Calculated properties

crystal & symmetry & case & theory & result & measured \\
\hline
Ho$_{2}$Re$_{2}$Si$_{3}$Zr & Cmcm, orthorhombic & - & r2SCAN & formation energy -0.7 eV atom⁻¹ & - \\
Ba3AgCdS3F3 & C222 & (011) surface & r2SCAN & surface energy 0.6 J/m2 & - \\
cubic SrF2 & Fm-3m & - & r2SCAN & formation energy -4.2 eV atom⁻¹ & formation enthalpy -1216.3 kJ/mol, or -4.202 eV/atom (298 K) \\
AlSi$_{2}$Y$_{2}$ & Immm, orthorhombic & - & r2SCAN & mean atomic volume 20 Å³/atom & volume 20.17 Å³/atom (diffraction) \\
Cu$_{6}$Ga$_{4}$LaO$_{24}$Rh$_{4}$Y & P23, cubic & - & r2SCAN & compression modulus 230 GPa & - \\
AsHfPSc & R3m, rhombohedral & - & r²SCAN+rVV10 & formation energy -1.5 eV atom⁻¹ & - \\
N$_{4}$Si$_{2}$W & R3m, rhombohedral & - & r²SCAN+rVV10 & theoretical VBM–CBM gap 2.1 eV & - \\
Ba$_{3}$O$_{9}$RaSr & P4/nmm, tetragonal & - & r2SCAN & mass per unit volume 6.04 g/cc; energy relative to the most stable decomposition products 20 meV per atom & - \\
rock-salt manganese mononitride & - & - & OFR2 & theoretical VBM–CBM gap 0.0 eV & - \\
Ir$_{2}$NiSn$_{6}$ & Immm, orthorhombic & - & r2SCAN & net magnetic moment μ 0.0 Bohr magnetons per atom & - \\
B$_{3}$NiV & Pmma, orthorhombic & (112) surface, no spin & r2SCAN & surface energy 2.1 J/m2 & - \\
ordered In$_{1.5}$Al$_{0.5}$O$_{3}$ & Pnma, orthorhombic & - & r2SCAN & compression modulus 158 GPa & - \\
SiTe2 & Ibam & - & r²SCAN+rVV10 & net magnetic moment μ 0.0 Bohr magnetons per atom & - \\
AlMg$_{2}$NaTe$_{4}$ & P$\bar{4}$2m, tetragonal & - & r²SCAN+rVV10 & mean atomic volume 33 Å³/atom & - \\
LiCd2Zn2AlS6 & P21 & - & r²SCAN+rVV10 & mean atomic volume 21 Å³/atom & - \\
PtSi & P212121 & interstitial H & r2SCAN & E$_{b}$ of one added H atom -1.43 eV; relaxation volume Ω$_{rel}$ of an interstitial hydrogen atom 6.7 Å³; change in total magnetization of the cell upon insertion of one H atom 0.00 μ_B & - \\